First-principles data

cubic AlPdLi2 (F-43m) / PET-OMat-S (machine-learned potential) / cell volume per atom 14 Å3/atom; vs expt.: volume 13.72 Å³/atom (diffraction)
Cu10SnGe (C2/m), at 3 GPa / SG4 / cell volume per atom 12 Å3/atom
tetragonal AgPt2Sc (I4/mmm) / vdW-DF3-opt1 / cell volume per atom 16 Å3/atom
V6AlZn (Pm-3) / MACE-MPA-0 (machine-learned potential) / cell volume per atom 14 Å3/atom
cubic RhPdYMg (F-43m) / PBEsol / cell volume per atom 18 Å3/atom
rhombohedral Ta2BaAs2O11 (R-3m), +2.4% biaxial strain in the (11-20) plane / PBEsol / cell volume per atom 16 Å3/atom
CaLi2InS4 (I-42m) / vdW-DF-cx (remark: doubtful: it relaxed to a cell whose proportions differ from the given one's by over 8%) / cell volume per atom 20 Å3/atom
tetragonal SnPb2CaTe4 (P4/mmm), -2.4% biaxial strain in the (001) plane / PBEsol / cell volume per atom 31 Å3/atom
monoclinic Pb4Se2STe (Cm) / PBEsol / cell volume per atom 29 Å3/atom
tetragonal Mg2NaCsAs2 (P4mm) / PET-OMat-S (machine-learned potential) / cell volume per atom 30 Å3/atom
cubic PdNb3 (Pm-3n) / LDA / cell volume per atom 17 Å3/atom
Y3PdGa2 (P4/mmm) / HSE06 / cell volume per atom 22 Å3/atom
trigonal Mo2Nb2SSe7 (P3m1) / rVV10 / cell volume per atom 22 Å3/atom
rhombohedral In6Au2AgNi3 (R-3) / BEEF-vdW / cell volume per atom 21 Å3/atom
Al4AsSb3 (P3m1) / PBEsol / cell volume per atom 28 Å3/atom
orthorhombic FeS2, at 2 GPa / PBEsol / cell volume per atom 13 Å3/atom; vs expt.: FeS2 (Pnnm) at ambient pressure: volume 13.61 Å³/atom (diffraction)
MoPAs (Cmc21), -2.25% biaxial strain in the (001) plane / BEEF-vdW / cell volume per atom 16 Å3/atom
orthorhombic Ca2Cl3F (Pmn2_1) / WC / cell volume per atom 20 Å3/atom
tetragonal InBN2 (P-4m2) / PBEsol / cell volume per atom 10 Å3/atom
wurtzite InP (P63mc), +1% uniaxial strain along [1-100] / MACE-MPA-0 (machine-learned potential) / cell volume per atom 27 Å3/atom; vs expt.: unstrained InP (F-43m): volume 25.41 Å³/atom (diffraction)
Hf2Mo2C3N (Pmmm) / r2SCAN / cell volume per atom 11 Å3/atom
Ga2NAs (R3m) / PBEsol / cell volume per atom 17 Å3/atom
monoclinic Mg2Si2P3As (C2) / PBEsol / cell volume per atom 21 Å3/atom
monoclinic AuAgSr2O4 (C2/m) / PET-OMat-S (machine-learned potential) / cell volume per atom 16 Å3/atom
L21 Co2FeGe, +1.2% uniaxial strain along [110] / r2SCAN / cell volume per atom 12 Å3/atom
orthorhombic CoCrNb (Imma), at 12 GPa / r2SCAN+rVV10 / cell volume per atom 12 Å3/atom
monoclinic WMoGe2Si2 (C2/m) / r2SCAN+D3(BJ)+SOC / cell volume per atom 14 Å3/atom
1T-VS2 (P-3m1), +1.2% uniaxial strain along [11-20] / HSE06+D3(BJ) / cell volume per atom 17 Å3/atom
orthorhombic GaIn3P3As (Amm2) / optB86b-vdW / cell volume per atom 25 Å3/atom
hexagonal GaInZn4O7 (P6_3/mmc), +2% uniaxial strain along [1-100] / r2SCAN / cell volume per atom 12 Å3/atom
hexagonal PtBaSe (P6_3/mmc) / PBEsol / cell volume per atom 25 Å3/atom
trigonal Al4N3As (P3m1), at 3 GPa / PBEsol / cell volume per atom 13 Å3/atom